Calculated properties

| compound | space group | experiment | functional | remark | result |
|---|---|---|---|---|---|
| BiCuNi₂O₆ | Pnnm | - | r²SCAN+U+rVV10 | - | calculated direct band gap 0.74 eV |
| ordered Mg₀.₅Zn₀.₅Se | I-42d | - | HSE06 | - | calculated direct band gap 2.97 eV; volumetric mass density 4.15 g/cm3; energy relative to competing phases 12 meV atom⁻¹ |
| AcBN₂ | P-1 | - | HSE06 | - | calculated direct band gap 3.29 eV |
| Cu₃O₅Ru | P2₁/c | - | r2SCAN | - | calculated direct band gap 0.51 eV |
| Mn2Si | Fm-3m | - | HSE06 | - | calculated direct band gap 1.49 eV |
| Ni₃O₆Sc₂ | C2/m | - | r²SCAN+U | - | calculated direct band gap 3.82 eV |
| O₅SiSn₂Zn | P2₁/c | - | r²SCAN+rVV10 | - | calculated direct band gap 1.19 eV |
| Bi2Cu2O5 | C2/m | - | r²SCAN+rVV10 | - | calculated direct band gap 1.04 eV |
| HRe₃Se₄ | P-1 | - | HSE06 | - | calculated direct band gap 1.97 eV; calculated electronic band gap Eg with SOC included 1.75 eV |
| Mg₂O₄Si | P4₁22 | Mg2O4Si (forsterite, olivine, Pnma): band gap 8.8 eV (approximate) | r2SCAN | - | calculated direct band gap 5.79 eV |
| Cs₃F₇Ni | P4/mbm | - | r²SCAN+U | - | calculated direct band gap 1.29 eV |
| MgN₂Ti | R-3m | - | r2SCAN | - | calculated direct band gap 1.72 eV |
| Cd4TeSe3 | P-4m2 | - | HSE06 | - | calculated direct band gap 1.35 eV; calculated electronic band gap Eg with SOC included 1.12 eV |
| BaC₃P₃O₉NH₁₀ | P-1 | - | HSE06 | - | calculated direct band gap 7.58 eV |
| Tb2Ru2O7 | Fd-3m | - | HSE06 | 4f levels left out | calculated direct band gap 1.78 eV; calculated electronic band gap Eg with SOC included 1.57 eV |
| NiAl3O5 | P2/m | - | r²SCAN+U | - | calculated direct band gap 1.70 eV |
| NaAuNb4Br4F24 | P-1 | - | HSE06 | - | calculated direct band gap 1.88 eV |
| O₆SnTiY₂ | P2₁/m | - | r²SCAN+rVV10 | - | calculated direct band gap 1.61 eV |
| As₄Ga₂SiZn | I-42m | - | HSE06 | - | calculated direct band gap 1.68 eV |
| CuFe₂S₂Se₂Tl | C2/m | - | HSE06 | - | calculated direct band gap 1.67 eV; calculated electronic band gap Eg with SOC included 1.50 eV |
| In2Ga3N5 | Cmc21 | In2Ga3N5 (alloy, P63mc): band gap 2.05 eV (film, optical transmission) | r2SCAN | - | calculated direct band gap 1.22 eV |
| O₆RuY₂Zn | P2₁/m | - | r2SCAN | - | calculated direct band gap 0.28 eV |
| Ca₄O₇V₃ | R-3 | - | r²SCAN+U | - | calculated direct band gap 2.46 eV |
| magnesite (MgCO3) | R-3c | - | HSE06 | - | calculated direct band gap 7.69 eV |